First-principles data

[PET-OMAD-S (machine-learned potential)] tetragonal WAg4O5 (I4/m, No. 87): C44 = 39.63 GPa, νH = 0.285, longitudinal sound velocity vl (polycrystalline) = 3.930 km s⁻¹, speed of sound (shear waves, polycrystal) = 2.154 km s⁻¹, Debye temperature (elastic) = 301.1 K
[DFT-PBEsol] K2CuAuCl6 (I4/mmm), +1.5% biaxial strain in the (001) plane, other dimensions held: theoretical minimum direct band gap = 0.231 eV
[MACE-MPA-0 (machine-learned potential)] cubic CdRuBa2O6 (Fm-3m, No. 225): formation energy per atom = -1.88 eV per atom
[WC] tetragonal Pd2Ti (I4/mmm, No. 139), +3% uniaxial deformation along [100]: D(E) averaged from about 0.2 eV below to about 0.2 eV above EF = 0.605 states/eV per atom, ⟨vF⟩ = 3.554 10⁵ m/s
[r2SCAN+SOC] hexagonal ZrPo (P6_3/mmc, No. 194), +1.5% uniaxial deformation along [1-100]: average volume per atom = 26.3 A^3/atom [expt.: unstrained ZrPo (P63/mmc): volume = 24.30 Å³/atom (diffraction)]
[OFR2] orthorhombic NiCaO2 (Pmmn, No. 59), P = 2 GPa: theoretical Eg = 0.57 eV
[mTASK] tetragonal AgYBa2O4 (P4/mmm, No. 123), P = 20 GPa: theoretical Eg = 2.79 eV
[r2SCAN+D3(BJ)] trigonal Ti3S2Se2Te2 (P3m1, No. 156): formation energy per atom = -1.24 eV per atom
[DFT-PBEsol] MnFe3PtCo (Pmm2) (remark: doubtful): arithmetic mean of the Voigt and Reuss shear moduli = 109.4 GPa, modulus of elasticity (Hill average) = 276.9 GPa, νH = 0.265, longitudinal sound velocity vl (polycrystalline) = 5.483 km s⁻¹, speed of sound (shear waves, polycrystal) = 3.099 km s⁻¹, Debye temperature (elastic) = 453.6 K
[rVV10] monoclinic MnTi2Se3S3 (Cm, No. 8): D(E) averaged from about 0.2 eV below to about 0.2 eV above EF = 0.241 states/eV per atom, spin polarization ratio near the Fermi energy = -29.39 %, largest atomic spin magnetic moment = 2.763 μB
[DFT (r2SCAN)] Sr2SiGeH12 (R-3m), +2.4% biaxial strain in the (0001) plane, other dimensions held: me* = 0.33 m_0
[DFT-PBEsol] trigonal Hg6S2SeTe3 (P3m1, No. 156): average volume per atom = 30.5 A^3/atom